Simulation summary

Within DFT-PBEsol, A15 V3Si (Pm-3n) (+3% biaxial strain in the (001) plane) is found to have a volume of 13 Å³ per atom. Experiment gives unstrained V3Si (Pm-3n) a volume of 13.30 Å³/atom (diffraction).

Within DFT-PBEsol, a sheet of PtSSe (-1% biaxial strain in its plane) is found to have a calculated band gap of 1.5 eV.

A sheet of WSeTe was studied in DFT-r2SCAN (remark: doubtful), where its ionization potential equals 5.5 eV.

Within TPSS, orthorhombic CsGe (Cmcm) is found to have a density of states within about 0.2 eV of the Fermi level of 0.617 states/eV per atom.

Within LAK, orthorhombic Co<sub>3</sub>NiSi<sub>8</sub> (Pmmm) is found to have a density of states within about 0.4 eV of the Fermi level of 0.246 states/eV per atom.

orthorhombic Ba<sub>3</sub>HfTi<sub>2</sub>O<sub>9</sub> (Amm2) was studied in AM05, where its calculated band gap equals 2.6 eV.

Within PW91, tetragonal Hf<sub>2</sub>N (dihafnium nitride) (P4<sub>2</sub>/mnm) (+2.4% biaxial strain in the (110) plane) is found to have a density of states within about 0.2 eV of the Fermi level of 0.434 states/eV per atom.

Within DFT-HSE06, a 2D sheet of In<sub>5</sub>GaTe<sub>4</sub>Se<sub>2</sub> (+3% biaxial strain in its plane) is found to have a calculated band gap of 1.8 eV.

Within PET-OMAD-S+D3(BJ) (machine-learned potential), wurtzite MgTe (P63mc) (+1.5% biaxial strain in the (10-10) plane) is found to have an energy relative to the unstrained cell of 2.129 meV/atom and a mean in-plane stress, positive in tension of 0.732 GPa.

hexagonal LaYRh<sub>6</sub>Al<sub>4</sub> (P6/mmm) was studied in rev-vdW-DF2, where its formation energy equals -0.9 eV per atom.

Within DFT-r2SCAN, rhombohedral ScAl<sub>3</sub>O<sub>6</sub> (R-3) (remark: doubtful) is found to have a mean electron effective mass of 2.77 electron masses.

TiBiFe2O6 (R3) (uniaxial [0001] strain of -1.6%) was studied in DFT-PBEsol, where its mean transverse strain equals 0.457 %.

Within SevenNet-0+D3(BJ) (machine-learned potential), trigonal Sn<sub>3</sub>SSe<sub>5</sub> (P3m1) (-2% biaxial strain in the (0001) plane) is found to have an energy relative to the unstrained cell of 6.483 meV/atom and a mean in-plane stress, positive in tension of -2.184 GPa.

rock-salt caesium fluoride (at 1 GPa) was studied in DFT-PBEsol, where its hole mass (harmonic mean over directions) equals 1.702 m_e.

Within DFT-r2SCAN, orthorhombic Nb<sub>3</sub>MoO<sub>8</sub> (Cmmm) (-2% biaxial strain in the (100) plane) is found to have a volume of 11 Å³ per atom.

Within DFT-PBE, δ2-molybdenum mononitride is found to have a density of states within about 0.2 eV of the Fermi level of 0.834 states/eV per atom and a mean Fermi velocity of 3.510 10⁵ m/s.

Within DFT-PBE, wurtzite lithium fluoride (remark: without LO-TO splitting) is found to have a highest zone-center phonon frequency of 526 cm⁻¹. Experimentally, LiF (Fm-3m) has a highest zone-centre phonon of 305.2 cm⁻¹.

Within PET-OMAD-S (machine-learned potential), rhombohedral Ag<sub>2</sub>I<sub>3</sub> (R-3c) is found to have an elastic constant C44 of 3.04 GPa, a Poisson's ratio (Hill average) of 0.428, a longitudinal speed of sound in a polycrystal of 2.546 km/s, a transverse speed of sound in a polycrystal of 0.902 km/s and an elastic Debye temperature of 97.98 K.

monoclinic InGa<sub>2</sub>As<sub>3</sub> (Cm) was studied in PET-MAD-S 1.6 (machine-learned potential), where its energy relative to the Pm order with 50% unlike pairs equals 6.460 meV/atom.

Within GW (G0W0@PBE), α-Al2O3 (R-3c) (-3.6% biaxial strain in the (0001) plane) is found to have a calculated smallest direct gap of 9.273 eV. Measurements on unstrained Al2O3 (sapphire, R-3c) find a band gap of 9.0 eV.

Within DFT-PBEsol, a 2D sheet of MoSSe (remark: doubtful) is found to have an electron affinity of 3.6 eV.

Within rigid-ion Morse (force field), monoclinic SnSiO<sub>4</sub> (C2/m) is found to have a volume of 10 Å³ per atom.

Within PBE0, rhombohedral HgMgSeTe (R3m) is found to have a calculated band gap of 1.5 eV.

orthorhombic Li<sub>5</sub>CdAg<sub>6</sub>Sn<sub>4</sub> (Fmm2) was studied in CHGNet 0.3.0 (machine-learned potential), where its volume equals 19 Å³ per atom.

Within PBE+rVV10L, monoclinic Cd<sub>2</sub>WMoO<sub>8</sub> (P2) (+1.2% uniaxial strain along [001]) (remark: doubtful) is found to have a hole mass (harmonic mean over directions) of 1.709 m_e.

Within PET-OMat-S (machine-learned potential), hexagonal Mn<sub>5</sub>Si<sub>3</sub> is found to have a formation energy of -0.4 eV per atom. Measurements on it find a formation enthalpy of -231 kJ/mol, or -0.299 eV/atom (298 K).

Within DFT-PBEsol, orthorhombic TaW<sub>3</sub>Si<sub>3</sub>Ge (Pmm2) (-2.4% biaxial strain in the (100) plane) is found to have a lattice constant a of 2.809 Å, a lattice constant b of 4.727 Å, a lattice constant c of 8.832 Å, a density of 12.59 g/cm³, a mean distance to the nearest neighbour of 2.581 Å and a shortest distance from Ta to its first shell of neighbours of 2.641 Å.

rhombohedral TiSiC<sub>2</sub> (R3m) was studied in TASK, where its calculated band gap equals 1.9 eV.

PtPd2NiSi4 (Pm) was studied in DFT-PBEsol, where its shortest distance from Pt to its first shell of neighbours equals 2.358 Å and its longest distance from Pt to its first shell of neighbours equals 2.840 Å.

Zn3SSeTe (P3m1) (-1.5% biaxial strain parallel to (0001)) was studied in GW (G0W0@PBE), where its calculated band gap equals 0.8 eV.

Within DFT (LDA), rhombohedral Bi<sub>3</sub>Se<sub>4</sub> (R-3m) is found to have a density of states within about 0.2 eV of the Fermi level of 0.410 states/eV per atom.

Within PBE+U, monoclinic SrCr<sub>3</sub>O<sub>6</sub> (C2/m) is found to have a largest spin moment on one atom of 2.900 μB.